With PBEsol, we obtain for monoclinic Cu<sub>3</sub>AlGa<sub>2</sub>O<sub>6</sub> (space group C2/m, monoclinic) a D<sub>calc</sub> of 5.912 g/cm³, a mean distance to the closest neighbouring atom of 1.878 Å, an a-axis length of 5.081 Å, a unit cell dimension b of 8.802 Å, a c of 5.937 Å and a β angle of the conventional unit cell of 106.6 degrees.
With PBEsol, we obtain for SiGeO4 (space group I41md) a longitudinal sound speed in the polycrystalline material of 9.468 km s⁻¹, a transverse acoustic velocity v<sub>T</sub> in polycrystalline form of 5.534 km s⁻¹ and a Debye temperature from elastic wave velocities of 890.4 K.
Calculations on w-boron nitride (biaxially strained by -1% in the (10-10) plane) with PET-OMat-S (machine-learned potential) yield an elastic strain energy of 3.756 meV atom⁻¹ and an avg. in-plane stress (+ = tension) of -10.35 GPa.
With r2SCAN, we obtain for monoclinic TaWMo<sub>2</sub> (space group P2/m, monoclinic) an atomic volume of 16.2 Å³ per atom.
When unstrained SiO2 (P42/mnm) is measured, the optical gap is 8.75 eV (single crystal, 290 K, optical absorption threshold). With B3LYP, we obtain for stishovite (silicon dioxide) (space group P4<sub>2</sub>/mnm, tetragonal) (uniaxial strain ε = -1% along [100]) a calculated energy band gap of 8.02 eV.
In experiments on unstrained ZnO (P63mc), the volume is 11.90 Å³/atom (293 K, diffraction). With PBE+D3(BJ), we obtain for wurtzite zinc(II) oxide (space group P6<sub>3</sub>mc, hexagonal) (biaxially strained by +2.4% in the (0001) plane) an atomic volume of 12.2 Å³ per atom.
When unstrained ScCuO2 (R-3m) is measured, the volume is 12.75 Å³/atom (diffraction). With PET-MAD-S 1.6 (machine-learned potential), we obtain for delafossite ScCuO<sub>2</sub> (space group R-3m, rhombohedral) (biaxially strained by +1% in the (10-10) plane) an atomic volume of 12.9 Å³ per atom.
In experiments on In0.5Ga0.5N (alloy, wurtzite, P63mc), the band gap is 1.75 eV (film, 295 K, optical absorption). With LAK, we obtain for tetragonal GaInN<sub>2</sub> (space group P-4m2, tetragonal) a calculated direct gap E<sub>g</sub>,dir of 0.821 eV.
Calculations on calcite calcium carbonate (space group R-3c, rhombohedral) (at 5 GPa) with PBEsol yield a direction-averaged hole mass m<sub>h</sub> (harmonic mean) of 2.329 m0.
Experimentally, BP (F-43m) has a shear modulus of 136 GPa, a Young's modulus of 324 GPa, a C11 of 315 GPa (cubic, single crystal, 298 K) and a C12 of 100 GPa (zincblende, 298 K, Brillouin scattering). With PBEsol, we obtain for zinc-blende boron phosphide a direction-averaged hole mass m<sub>h</sub> (harmonic mean) of 0.279 m0, a G<sub>H</sub> of 163.3 GPa, a Hill Young's modulus E<sub>H</sub> of 370.7 GPa, a stiffness matrix element C11 of 346.3 GPa and a stiffness matrix element C12 of 80.87 GPa.
Calculations on orthorhombic VPd<sub>2</sub> (space group Immm, orthorhombic) (in the unit cell of TaPd<sub>2</sub>) with r2SCAN yield a DOS near E<sub>F</sub> (about ±0.2 eV) of 0.933 states/eV per atom and an average electron speed at the Fermi level of 3.536 10⁵ m/s.
With SCAN, we obtain for AlYO3 (space group P3m1) a m<sub>e</sub>* of 0.41 m0.